Calculated properties

- CsLaSeTe [R3m]: AM05 frequency of the lowest Γ-point optical mode (negative values denote imaginary frequencies) 51.83 cm⁻¹
- Au3Nb [Pmmn]: SevenNet-0 (machine-learned potential) mean atomic volume 18 A^3/atom
- NbZnAgO4 [I-4], -1.5% (001) biaxial strain: SG4 elastic strain energy 0.891 meV per atom, average in-plane stress (σxx + σyy)/2 (tensile > 0) -0.467 GPa
- SnTi2S4Te2 [Cm]: rVV10 N(E) within ~0.2 eV of EF 0.301 states/eV per atom
- CrCuSrS3 [Cmcm], parallel (FM) spin order: r²SCAN theoretical VBM–CBM gap 0.5 eV
- CrSi [P2_1/c]: r²SCAN mean atomic volume 12 A^3/atom; vs experiment: CrSi (P213): volume 12.33 Å³/atom (diffraction)
- TaSn3S2Se6 [P3m1]: r2SCAN+D3(BJ) N(E) within ~0.4 eV of EF 0.208 states/eV per atom
- C32H16O6 [P2_1/c], under 2 GPa pressure: PET-OMAD-S+D3(BJ) (machine-learned potential) (remark: without LO-TO splitting) top zone-centre optical mode 3138 cm⁻¹
- orpiment (As2S3) [P2_1/c], -3.6% uniaxial deformation along [001]: r2SCAN+D3(BJ) hole conductivity effective mass (directional harmonic mean) 1.535 m0, elastic strain energy 8.279 meV per atom, uniaxial stress σ (positive in tension) -2.948 GPa
- CdHgSeTe [P3m1], +1.2% uniaxial deformation along [1-100]: SOGGA elastic strain energy 0.389 meV per atom, uniaxial stress σ (positive in tension) 0.419 GPa
- Fe3Mn2Pt4Au3 [P2/m], on the lattice of Fe3Mn2Pt4Ni3: PBEsol N(E) within ~0.4 eV of EF 0.942 states/eV per atom, spin polarisation near the Fermi level -10.85 %, highest spin moment of any atom 2.948 μB
- SnCoMnHf [F-43m]: BEEF-vdW formation energy -0.2 eV/atom
- Zr3Hf5N8 [P2/m], -0.75% (001) biaxial strain: MACE-MPA-0 (machine-learned potential) elastic strain energy 1.751 meV per atom, average in-plane stress (σxx + σyy)/2 (tensile > 0) -3.170 GPa
- SnCa2Sr4GeSe8 [C2/m]: GLLB-SC theoretical VBM–CBM gap 2.8 eV
- K2Ca2SbBi [P4mm]: PET-OMAD-S (machine-learned potential) C44 6.87 GPa, Hill-averaged Poisson ratio 0.263, longitudinal sound velocity vl (polycrystalline) 3.000 km/s, isotropic aggregate VS 1.701 km/s, Debye temperature from elastic constants 166.4 K
- Sn2PbBaO6 [Pmm2], -1.5% (010) biaxial strain: HSE06@PBE theoretical VBM–CBM gap 2.8 eV
- CuTlSe [P4/nmm]: LDA formation energy -0.2 eV/atom; vs experiment: formation enthalpy -81.37 kJ/mol (298 K, EMF)
- PtZr3S8 [P-3m1]: r2SCAN+D3(BJ) conduction-band effective mass 0.65 m0
- Zn2Cd5Se7 [R3m], +1.5% biaxial strain in (0001), no Poisson relaxation: PBEsol hole conductivity effective mass (directional harmonic mean) 0.170 m0, elastic strain energy 3.789 meV per atom, average in-plane stress (σxx + σyy)/2 (tensile > 0) 1.716 GPa
- Ba2SeH2 [I4/mmm], -1.6% uniaxial deformation along [100]: WC conduction-band effective mass 0.43 m0
- Al5GaPBi2Sb3 [Cm]: LDA (remark: doubtful: it includes the strain energy of another functional's geometry) formation energy -0.1 eV/atom
- PdIrLa [Imma]: r2SCAN+SOC (remark: doubtful: it includes the strain energy of another functional's geometry) formation energy -0.8 eV/atom
- TaNbWMo [F-43m], +2.25% uniaxial strain along [001]: HSE06 mean atomic volume 17 A^3/atom
- sillenite TiBi12O20: GW (G0W0 from PBEsol) theoretical smallest direct gap 3.787 eV